| crystal | space group | case | experimental value | method | computed direct gap E_g,dir [eV] |
|---|---|---|---|---|---|
| orthorhombic tridymite (SiO2) | C2221 | (110) surface, 8.7 Å film | bulk SiO2 (P42/mnm): optical gap 8.75 eV (single crystal, 290 K, optical absorption threshold) | HSE06@PBE | 7.175 |